DFT results

Q: What does DFT (PBE) give for HfSiC2 (P63mc) (P3m1 order with 50% unlike pairs)?
A: The volume is 13 Å3/atom.

Task: estimate the GW (G0W0 from LDA) result for trigonal InAlPAs (#156) (-2.4% biaxial strain in (0001), no Poisson relaxation).
Answer: theoretical minimum direct energy gap 0.998 eV

Task: estimate the r2SCAN meta-GGA result for a nanosheet of W₂Mo₂Se₃STe₄ (+0.5% equibiaxial in-plane strain) (remark: doubtful).
Answer: conduction band minimum below the vacuum level 4.4 eV

Q: What does GFN1-xTB (tight binding) give for w-boron nitride (#186)?
A: The volume is 6 Å3/atom.
Measurements on BN (F-43m) find a volume of 5.91 Å³/atom (diffraction).

Q: What does DFT (PBE) give for layered LiCoO2 (R-3m)?
A: The lowest Γ-point phonon frequency excluding acoustic modes (imaginary reported as negative) is 222.0 cm-1.

Q: What does PET-OMAD-S (machine-learned potential) give for rhombohedral Y₂GaAl₂N₅ (#160)?
A: The shear modulus (VRH average) is 46.06 GPa, the aggregate Young's modulus Y (VRH) is 124.7 GPa, the elastic stiffness constant C11 is 227.5 GPa, the elastic stiffness constant C12 is 93.59 GPa, the elastic stiffness constant C13 is 82.18 GPa and the elastic stiffness constant C33 is 312.3 GPa.

Q: What does SevenNet-l3i5 (machine-learned potential) give for rhombohedral Sn₅Ge₄Si (#160)?
A: The volume is 29 Å3/atom.

Task: estimate the PBE+D3(BJ) result for Ga2TeSe (P-6m2).
Answer: cell parameter a 3.935 Å, cell length c 16.28 Å, density 5.264 g/cm³, average nearest-neighbor distance ⟨dNN⟩ 2.517 Å, shortest Se nearest-neighbour distance 2.528 Å and d_max from Se to its first coordination shell 2.528 Å